{"formula": "Ca₂Pd₆Si(0001) surface", "sg": "R3̄m, no. 166", "case": "5.0 Å thick film", "xc": "r²SCAN", "work function Φ [eV]": 4.4}
{"formula": "YZnGa3", "sg": "I4mm", "case": "(100) surface, 12.5 Å film", "xc": "HSE06", "calculated VBM–CBM gap [eV]": 0.0}
{"formula": "delafossite CuGaO₂", "sg": "R3̄m, no. 166", "case": "Sb atom occupying a Ga lattice site, x_Sb = 25%", "xc": "RS-DDH", "calculated largest energy gap near the Fermi level [eV]": 2.191, "calculated energy gap between occupied and unoccupied states [eV]": 2.191, "experiment": "undoped CuGaO2 (R-3m): band gap = 2.55 eV (powder, optical absorption)"}
{"formula": "Cu(0001) surface", "sg": "R3̄m, no. 166", "case": "12.4 Å thick film", "xc": "HSEsol", "remark": "doubtful: the k-mesh, or the interpolation on it, may be too coarse", "work function Φ [eV]": 4.7, "experiment": "Cu (phase not stated): work function = 4.48 eV (approximate, surface state affects value, photoelectric threshold)"}
{"formula": "RbAgInCl₆(100) surface", "sg": "C2, no. 5", "case": "10.4 Å thick film", "xc": "r²SCAN", "average nearest-neighbour interatomic distance [Å]": 2.519, "film thickness (nucleus to nucleus) [Å]": 9.914, "shortest interatomic distance [Å]": 2.352}
{"formula": "AuI", "sg": "C2/m", "case": "sheet, 1 layer", "xc": "LDA", "remark": "doubtful", "effective mass of electrons [m₀]": 1.45}
{"formula": "Mg₄Zn₃NiO₈", "sg": "P3m1, no. 156", "xc": "PBEsol", "calculated VBM–CBM gap [eV]": 0.0}
{"formula": "Sc₂S", "sg": "P4/nmm, no. 129", "xc": "r²SCAN", "DOS near EF (about ±0.4 eV) [states/eV per atom]": 0.698}